Simulation summary

Experimentally, Cr1 H1 O2 (Pmn21) has a volume of 7.82 Å³/atom (diffraction). Within MACE-MPA-0 (machine-learned potential), orthorhombic Cr1 H1 O2 (Pnma) is found to have an average volume per atom of 8.4 Å3/atom.
tetragonal Si2 Sn1 (I4/mmm) was studied in GFN1-xTB (tight binding), where its average volume per atom equals 16.7 Å3/atom.